O3 Ti2 (Immm, No. 71) by r2SCAN, harmonic -> r2SCAN wavenumber of the lowest Γ-point optical phonon (negative when imaginary) 201 1/cm, max. phonon frequency at q = 0 (r2SCAN, without NAC) 594 1/cm, lowest phonon frequency at cell-doubling wave vectors from r2SCAN (negative values denote imaginary modes) 95 1/cm, largest imaginary phonon frequency (r2SCAN, given as negative, 0 if none) 0 1/cm, upper limit of the r2SCAN phonon spectrum 607 1/cm, first moment of the normalized r2SCAN phonon density of states 361 1/cm; vs experimental value: O3 Ti2 (R-3c): highest zone-centre phonon = 564 cm⁻¹ (298 K, Eg mode, Raman)
C2 Mg3 N10 Zr9 (P-3m1, No. 164) by r2SCAN, for the best-conducting or the mean polarisation (remark: above a zero of ε1 at 2.02 eV that is too damped to count) -> lowest plasmon resonance energy (max-conductivity or avg. polarization) 14.41 eV
Mg3 Mo1 O6 (R3, No. 146) by strained cells' levels (r2SCAN, without spin-orbit coupling) -> conduction-band deformation potential 0.9 eV
Os4 Sc1 Zr3 (Im-3m, No. 229), (110) surface by DFT-PBEsol -> E_surf 2.66 J m⁻²
As1 Co1 Te1 (Pmn21, No. 31) by r2SCAN+rVV10 -> cell volume per atom 18.2 Å³/atom
H3 In1 O4 Sr2 (P3m1, No. 156) by DFT (r2SCAN) -> cell volume per atom 16.5 Å³/atom
Pt1 S1 (P42/m, No. 84) by hybrid DFT (HSE06) -> cell volume per atom 17.1 Å³/atom; vs experimental value: Pt1 S1 (P42/mmc): volume = 18.36 Å³/atom (diffraction)
Cu1 Hf3 Sc1 Te2 Zr2 (P3121, No. 152) by r2SCAN+rVV10 -> cell volume per atom 20.9 Å³/atom